AlIrBr6 (C2) by r2SCAN+rVV10 -> average volume per atom 26 A^3/atom
C5H11Cl3GaN (P-1) by r2SCAN+rVV10 -> average volume per atom 12 A^3/atom [lab value: volume = 12.06 Å³/atom (123 K, diffraction)]
CsKMoF6 (P-31c) by r2SCAN+U -> average volume per atom 23 A^3/atom
Hf2Mn2In (Cmmm) by r²SCAN -> average volume per atom 19 A^3/atom
Rb2UBr4F2 (C2/m) by r2SCAN+U -> average volume per atom 31 A^3/atom
HfTi5Zn6 (Immm) by r²SCAN -> average volume per atom 16 A^3/atom
Ca2Pd3Sb4 (I4/mmm) by r²SCAN -> average volume per atom 23 A^3/atom
C17H15N3OS (P-1) by r2SCAN+rVV10 -> average volume per atom 9 A^3/atom
Ba2AgPuO6 (C2/m) by r2SCAN+U -> average volume per atom 16 A^3/atom
BC9N2Br2Cl5F2 (P-1) by r2SCAN+rVV10 -> average volume per atom 16 A^3/atom [lab value: volume = 16.62 Å³/atom (90 K, diffraction)]
MnPd7Ge2 (I4/mmm) by r²SCAN -> average volume per atom 16 A^3/atom
Ba2SrCa7 (Cmmm) by r²SCAN -> average volume per atom 50 A^3/atom
NaTl3In2Cl6 (C2/m) by r2SCAN+rVV10 -> average volume per atom 29 A^3/atom
Mg5Zr3 (Cmmm) by r²SCAN -> average volume per atom 23 A^3/atom
C5H8N4O3 (P21) by r2SCAN+rVV10 -> average volume per atom 9 A^3/atom [lab value: volume = 9.63 Å³/atom (295 K, diffraction)]
α-Ta3P by r²SCAN -> average volume per atom 16 A^3/atom [lab value: volume = 16.15 Å³/atom (diffraction)]
ZrPtGa (P-62c) by r²SCAN -> average volume per atom 18 A^3/atom
LaNb6Sn5 (R-3m) by r²SCAN -> average volume per atom 21 A^3/atom
Na3Cr3SiSe8 (R-3m) by r²SCAN -> average volume per atom 22 A^3/atom
Zr3TiF15 (C2/c) by r2SCAN+U -> average volume per atom 12 A^3/atom
ZrTaCo2 (Amm2) by r²SCAN -> average volume per atom 15 A^3/atom
Ni2CuAl4 (R-3m) by r²SCAN -> average volume per atom 13 A^3/atom
Rb2TlCo2F7 (Imm2) by r2SCAN+U -> average volume per atom 16 A^3/atom
La2Ru2Ga3 (P-1) by r²SCAN -> average volume per atom 20 A^3/atom
Tm6FeSb2 (P-62m) by r2SCAN+rVV10 -> average volume per atom 25 A^3/atom [lab value: volume = 25.32 Å³/atom (diffraction)]
manganese(II) antimonate (P-31m) by r2SCAN+U -> average volume per atom 12 A^3/atom [lab value: volume = 12.16 Å³/atom (298 K, diffraction)]
alpha-Mn-type Zr5Re24 by r²SCAN -> average volume per atom 16 A^3/atom [lab value: volume = 15.47 Å³/atom (diffraction)]
Cs2KIn3F12 (R-3m) by r²SCAN -> average volume per atom 19 A^3/atom
Ti4AgZn (P4/mmm) by r²SCAN -> average volume per atom 17 A^3/atom
Ti5Al2Sb (I4/mcm) by r²SCAN -> average volume per atom 17 A^3/atom
HfCoIrAl (F-43m) by r²SCAN -> average volume per atom 15 A^3/atom
Ba2CaGa3Sn4 (P-4m2) by r²SCAN -> average volume per atom 29 A^3/atom